{"formula": "KO3Br", "case": "(11-20)-oriented slab, t ≈ 12 Å, outermost O atoms replaced with Se", "xc": "r2SCAN", "calculated bandgap [eV]": 2.67}
{"formula": "face-centered tetragonal In", "case": "(100) slab, 10.1 Å thin film", "expt.": "In (I4/mmm): work function 4.15 eV (polycrystal)", "xc": "PBEsol", "work function [eV]": 3.87}
{"formula": "MoS2", "case": "Cl substituting for S in a sheet, 1 in 24", "xc": "r2SCAN", "cell length a [angstrom]": 3.198, "vertical height h between the lowest and highest atoms [angstrom]": 3.194, "⟨d⟩ from the doped site to its 3 NNs [angstrom]": 2.503, "relative variation of the area per atom [%]": 0.924}
{"formula": "ordered Ga0.2Al0.8As0.6Sb0.4", "sg": "Cm", "case": "Si_Al defect (next to 3 As and 1 Sb), 1 out of 12", "xc": "MACE-MPA-0+D3(BJ) (machine-learned potential)", "substitutional energy [eV]": 1.06}
{"formula": "cubic SrSi2", "case": "(001) slab, 6.5 Å thin film", "xc": "optB86b-vdW", "work function [eV]": 3.52}
{"formula": "TaPbSe2", "sg": "P-6m2", "case": "(11-20) surface, 5.1 Å film", "xc": "AM05", "remark": "doubtful: it includes the strain energy of another functional's geometry", "surface energy γ [J m-2]": 0.91}
{"formula": "phenacite-type Ge3N4", "case": "(0001) slab, 6.2 Å thin film", "xc": "HSE06@PBE", "calculated minimum vertical band gap [eV]": 2.113}
{"formula": "rutile-type SiO2", "case": "V_O[0] defect, periodic cell with 24 atoms", "expt.": "undoped SiO2 (P42/mnm): optical gap 8.75 eV (single crystal, 290 K, optical absorption threshold)", "xc": "HSE06@PBE", "calculated largest energy gap near the Fermi level [eV]": 4.844, "calculated ε(lowest unoccupied) − ε(highest occupied) [eV]": 4.844}
{"formula": "TaS2", "case": "Nb substituting for Ta in a sheet, under +4% of biaxial strain in its plane, 1 in 12", "xc": "HSE06", "remark": "doubtful: the step to a band edge, which was taken from another method's bands, may not hold here", "calculated ε(lowest unoccupied) − ε(highest occupied) [eV]": 0.000}
{"formula": "CoCuGeSi", "sg": "Pmc21", "xc": "PBEsol", "remark": "without LO-TO splitting", "top zone-centre optical mode [1/cm]": 384}
{"formula": "calcium silver arsenide (CaAgAs)", "sg": "P63/mmc", "case": "(11-20) slab, 8.8 Å thin film", "xc": "PBE+D3(BJ)", "calculated bandgap [eV]": 0.37}
{"formula": "platinum cobalt oxide (PtCoO2)", "sg": "R-3m", "case": "(11-20) slab, 4.2 Å thin film", "xc": "PBEsol", "work function [eV]": 4.79}
{"formula": "mercury phosphide (HgP4)", "sg": "P21/c", "case": "(010) slab, 13.0 Å thin film", "xc": "r2SCAN", "surface energy γ [J m-2]": 0.73}
{"formula": "1T-PtTe2", "case": "(11-20) slab, 8.1 Å thin film", "xc": "PBEsol", "DOS near EF (about ±0.2 eV) [states/eV per atom]": 0.641}
{"formula": "RhIr3As4I4", "case": "2D sheet", "xc": "PBEsol", "average nearest-neighbour interatomic distance [angstrom]": 2.537, "vertical height h between the lowest and highest atoms [angstrom]": 2.891, "cell length a [angstrom]": 7.540, "avg. distance from Rh to its 3 NNs [angstrom]": 2.421, "avg. distance from Ir to its 3 NNs [angstrom]": 2.409}
{"formula": "ordered In0.8Ga0.2As0.4Sb0.6", "sg": "Cm", "case": "(010) slab, 8.9 Å thin film", "xc": "PBEsol+D3", "remark": "doubtful: it includes the strain energy of another functional's geometry", "surface energy γ [J m-2]": 0.60}